formula & symmetry & case & experiment & functional & remark & volume [Å³/atom] \\
\hline
tetragonal Sr$_{2}$Fe$_{2}$OSe$_{2}$F$_{2}$ & I4/mmm & pressurized to 12 GPa & - & PET-OMat-S (machine-learned potential) & - & 15.6 \\
BaSr2CaSe4 & P2/m & - & - & AM05 & - & 30.6 \\
monoclinic GaNbO$_{4}$ & C2/m & +0.75% biaxial strain parallel to (001) & unstrained GaNbO4 (C2): volume 12.59 Å³/atom (diffraction) & PET-MAD-S 1.6 (machine-learned potential) & - & 12.6 \\
monoclinic Sb$_{2}$S$_{2}$Te & Cm & - & - & PET-OMAD-S+D3(BJ) (machine-learned potential) & - & 24.6 \\
hexagonal Au$_{3}$Pd$_{2}$In & P-6m2 & - & - & DFT (PBEsol) & - & 16.8 \\
tetragonal Hf$_{5}$Ni & P4/mmm & - & - & r2SCAN meta-GGA & - & 20.1 \\
rhombohedral BaSrF$_{2}$ & R-3m & +3% biaxial strain parallel to (0001) & - & PET-MAD-S 1.6 (machine-learned potential) & - & 29.7 \\
tetragonal MnAgZnIn & P4mm & - & - & r2SCAN meta-GGA & - & 16.9 \\
tetragonal Cd$_{2}$SeTe & I-42d & pressurized to 1 GPa & - & DFT (PBEsol) & - & 30.4 \\
orthorhombic FeVO$_{4}$ & F222 & - & FeVO4 (Cmcm): volume 11.86 Å³/atom (diffraction) & PET-OMat-S (machine-learned potential) & - & 11.6 \\
rhombohedral KHS & R3m & - & - & PET-OMAD-S (machine-learned potential) & - & 22.3 \\
tetragonal SrIr$_{2}$B$_{2}$N & I4/mmm & pressurized to 5 GPa & - & PET-OMat-S (machine-learned potential) & - & 12.6 \\
In2Ga2S3Se & Cm & +3% biaxial strain in the (100) plane & - & SevenNet-0+D3(BJ) (machine-learned potential) & - & 25.9 \\
Mg3CdAt8 & I-42m & - & - & rVV10 & - & 43.5 \\
orthorhombic Zr$_{3}$SiSe & Cmcm & - & - & DFT (PBEsol) & - & 20.1 \\
rhombohedral In$_{3}$Al$_{4}$P$_{4}$As$_{3}$ & R3m & pressurized to 2 GPa & - & r2SCAN meta-GGA & - & 23.1 \\
tetragonal LaPtGe$_{3}$ & I4mm & - & - & N12 & - & 19.5 \\
HfZrCN & Pmm2 & - & - & DFT (PBEsol) & - & 12.0 \\
MgAl2O4 spinel & Fd-3m & - & volume 9.45 Å³/atom (diffraction) & HSE06 hybrid DFT & - & 9.4 \\
V$_{2}$AlC MAX phase & - & under uniaxial strain of -2% in the [11-20] direction & - & DFT-LDA & - & 11.3 \\
cubic YTiInGa & F-43m & - & - & r2SCAN meta-GGA & not the ground state & 21.4 \\
orthorhombic YAl$_{2}$GaN$_{4}$ & Pmm2 & - & - & HSE06 hybrid DFT & - & 12.3 \\
rhombohedral CsYIn$_{2}$Br$_{6}$ & R3 & - & - & HISS & - & 42.0 \\
Cd2SnO4 & Pbam & +0.75% uniaxial strain along [001] & unstrained Cd2SnO4 (Pbam): volume 12.51 Å³/atom (diffraction) & DFT (PBEsol) & - & 12.7 \\